1. phenanthrene (C₁₄H₁₀), at 1 GPa: r2SCAN+D3(BJ) volume 8.8 Å³ per atom [measured: C14H10 (P21) at ambient pressure: volume = 10.09 Å³/atom (diffraction)]